Simulation summary

Within r²SCAN, CaPtSi (P2$_1$3, cubic) is found to have a volume per atom of 21.3 Å³/atom.

Within r²SCAN, Sr2ZnGaS (R3m) is found to have a volume per atom of 26.5 Å³/atom.

Rb$_7$Au$_3$W$_2$O$_8$ (Cm, monoclinic) was studied in r²SCAN+rVV10, where its volume per atom equals 28.2 Å³/atom.

CsRb(N3)2 (P4/mbm) was studied in r²SCAN, where its volume per atom equals 20.2 Å³/atom.

monoclinic WO$_2$ was studied in r²SCAN+U, where its volume per atom equals 11.4 Å³/atom. Measurements on it find a volume of 11.09 Å³/atom (diffraction).

Within r²SCAN, AcRhH$_3$ (Pm$\bar{3}$m, cubic) is found to have a volume per atom of 11.7 Å³/atom.

Within r²SCAN+rVV10, K4TeS2 (R-3m) is found to have a volume per atom of 33.0 Å³/atom.

Within r²SCAN, matlockite-type BaClF (P4/nmm) is found to have a volume per atom of 23.4 Å³/atom. Measurements on it find a volume of 23.25 Å³/atom (diffraction).

VCoP$_2$ (P$\bar{3}$m1, trigonal) was studied in r²SCAN, where its volume per atom equals 13.0 Å³/atom.

Rb$_2$HfO$_3$ (Cmcm, orthorhombic) was studied in r²SCAN, where its volume per atom equals 19.3 Å³/atom.

Within r²SCAN+rVV10, Pb$_2$SnF$_6$ (P2$_1$/c, monoclinic) is found to have a volume per atom of 16.5 Å³/atom.

SiB$_4$P$_3$ (P$\bar{4}$3m, cubic) was studied in r²SCAN, where its volume per atom equals 11.9 Å³/atom.

Within r²SCAN, ZrZn2Al (P4/mmm) is found to have a volume per atom of 16.5 Å³/atom.

Within r²SCAN+rVV10, Na$_2$LiSbSe$_3$ (P2$_1$3, cubic) is found to have a volume per atom of 24.3 Å³/atom.

Within PBEsol, BaHg$_4$In$_2$Ge$_2$ (P4/mmm, tetragonal) is found to have a volume per atom of 24.7 Å³/atom.

MgZnS$_2$ (I$\bar{4}$2d, tetragonal) was studied in r²SCAN, where its volume per atom equals 21.1 Å³/atom.

Within r²SCAN, AcGaAlH (P3m1, trigonal) is found to have a volume per atom of 20.3 Å³/atom.

K$_3$AgF$_4$ (Pm$\bar{3}$m, cubic) was studied in r²SCAN, where its volume per atom equals 17.6 Å³/atom.

Within r²SCAN, TaFeP (Pnma, orthorhombic) is found to have a volume per atom of 12.4 Å³/atom.

Cs2SnGeBr6 (P21/m) was studied in r²SCAN+rVV10, where its volume per atom equals 37.5 Å³/atom.

Within r²SCAN, Fe$_3$SiH (Pm$\bar{3}$m, cubic) is found to have a volume per atom of 9.8 Å³/atom.

Ho2O2(CN2) (P-3m1) was studied in r²SCAN, where its volume per atom equals 13.6 Å³/atom.

Within r²SCAN+rVV10, ZrCl4 (Pca21) is found to have a volume per atom of 27.1 Å³/atom. In the lab, ZrCl4 (P2/c) shows a volume of 27.82 Å³/atom (diffraction).

Within r²SCAN, VSbO$_4$ (C2, monoclinic) is found to have a volume per atom of 12.5 Å³/atom.

MoO$_3$·2H$_2$O (Cm, monoclinic) was studied in r²SCAN, where its volume per atom equals 11.0 Å³/atom.

Li$_2$ZrF$_6$ (C2/c, monoclinic) was studied in r²SCAN, where its volume per atom equals 10.7 Å³/atom. In experiments on Li2ZrF6 (P-31m), the volume is 11.09 Å³/atom (diffraction).

Within r²SCAN+rVV10, Y$_5$I$_8$ (C2/m, monoclinic) is found to have a volume per atom of 37.0 Å³/atom.

Within r²SCAN+rVV10, SbTeCl (P3m1) is found to have a volume per atom of 31.1 Å³/atom.

HgGa2S4 (Fd-3m) was studied in r²SCAN, where its volume per atom equals 20.3 Å³/atom. When HgGa2S4 (I-4) is measured, the volume is 22.21 Å³/atom (diffraction).

LaSnSb2 (C2221) was studied in r²SCAN+rVV10, where its volume per atom equals 29.7 Å³/atom.

Within r²SCAN, CuBe$_2$BS$_4$ (Pmn2$_1$, orthorhombic) is found to have a volume per atom of 14.3 Å³/atom.

Ti$_3$Sn$_2$C$_2$ (P$\bar{3}$m1, trigonal) was studied in r²SCAN, where its volume per atom equals 15.0 Å³/atom.